| formula | space group | system | functional | remark | result | observed |
|---|---|---|---|---|---|---|
| Sn2GeSi5 | Pmm2 | - | GGA-PBE | - | GH 46.05 GPa; VRH Young's modulus 112.2 GPa | - |
| TlAlPAs | R3m | - | PET-OMAD-S (machine-learned potential) | - | GH 29.17 GPa; VRH Young's modulus 75.41 GPa; C11 106.9 GPa; C12 41.71 GPa; C13 33.02 GPa; C33 116.4 GPa | - |
| cubic hafnium oxide | - | - | GGA-PBEsol | - | GH 120.7 GPa; VRH Young's modulus 315.4 GPa; C12 110.4 GPa; C44 72.49 GPa; Hill-averaged Poisson ratio 0.307 | HfO2 (P21/c): shear modulus = 109.2 GPa (powder, sonic resonance at room temperature); HfO2 (phase not stated): Young's modulus = 220 GPa, Poisson's ratio = 0.2 |
| Ag2 Au3 | P-3m1 | - | SevenNet-0 (machine-learned potential) | - | GH 10.03 GPa; VRH Young's modulus 29.06 GPa; C11 117.6 GPa; C12 98.08 GPa; C13 64.89 GPa; C33 159.1 GPa | - |
| Cu1 In3 Ni2 | Cmmm | - | PET-OMat-S (machine-learned potential) | - | GH 40.10 GPa; VRH Young's modulus 105.1 GPa; Hill-averaged Poisson ratio 0.311; polycrystalline longitudinal sound velocity 4.245 km s⁻¹; transverse sound velocity vt of the polycrystalline aggregate 2.225 km s⁻¹; θD from elastic constants 283.0 K | - |
| Cd1 Pb6 Se8 Zn1 | P2/m | - | GFN1-xTB (tight binding) | - | GH 21.15 GPa; VRH Young's modulus 57.76 GPa | - |
| Ag3 Cl4 Li1 | C2/m | - | GGA-PBE | - | GH 9.14 GPa; VRH Young's modulus 25.44 GPa | - |
| Cd1 Pb1 S1 Se1 | Pmm2 | - | PET-OMat-S (machine-learned potential) | - | GH 15.26 GPa; VRH Young's modulus 38.91 GPa | - |
| Cd3SSeTe | P3m1 | - | GGA-PBEsol | doubtful | GH 12.29 GPa; VRH Young's modulus 34.06 GPa; C11 68.35 GPa; C12 44.26 GPa; C13 35.68 GPa; C33 80.19 GPa | - |
| Al4As3Sb | Pmm2 | on the lattice of Ga4As3Sb | GGA-PBEsol | - | GH 36.31 GPa; VRH Young's modulus 93.00 GPa; Hill-averaged Poisson ratio 0.281; polycrystalline longitudinal sound velocity 5.512 km s⁻¹; transverse sound velocity vt of the polycrystalline aggregate 3.044 km s⁻¹ | - |
| cubic gallium antimonide | - | keeping the GaBi lattice | GGA-PBE | - | GH 24.64 GPa; VRH Young's modulus 55.97 GPa; C11 51.10 GPa; C12 12.86 GPa; C44 29.20 GPa; Hill-averaged Poisson ratio 0.136 | unstrained GaSb (F-43m): shear modulus = 34 GPa (polycrystal, 298 K), Young's modulus = 85 GPa (polycrystal, 298 K), C44 = 43.22 GPa (single crystal, 300 K); unstrained GaSb (ZnS type, F-43m): C12 = 40.4 GPa (single crystal, adiabatic); unstrained GaSb (cubic, F-43m): C11 = 88.4 GPa (single crystal); unstrained GaSb (sphalerite, F-43m): Poisson's ratio = 0.3 |
| Mn2 N2 Ni3 Pd3 | P4mm | - | MACE-MPA-0 (machine-learned potential) | - | GH 52.13 GPa; VRH Young's modulus 141.0 GPa; C11 268.6 GPa; C12 107.7 GPa; C13 115.7 GPa; C33 219.9 GPa | - |
| Pd1 Ru1 Si4 | P4/mmm | - | PET-OMat-S (machine-learned potential) | - | GH 17.74 GPa; VRH Young's modulus 51.16 GPa; C11 178.1 GPa; C12 120.8 GPa; C13 140.5 GPa; C33 163.5 GPa | - |
| In3 Li1 P4 Sr1 | P-43m | - | MACE-MPA-0 (machine-learned potential) | - | GH 13.90 GPa; VRH Young's modulus 38.37 GPa; C11 69.08 GPa; C12 45.64 GPa; C44 15.58 GPa; Hill-averaged Poisson ratio 0.380 | - |
| HfSnSSe3 | P3m1 | - | PBE+D3(BJ) | - | GH 23.45 GPa; VRH Young's modulus 57.79 GPa; C11 117.5 GPa; C12 27.63 GPa; C13 11.58 GPa | - |
| Ir1 La1 Na1 O4 | I4mm | - | SevenNet-l3i5 (machine-learned potential) | - | GH 41.23 GPa; VRH Young's modulus 111.7 GPa; C11 241.1 GPa; C12 57.47 GPa; C13 82.09 GPa; C33 228.7 GPa | - |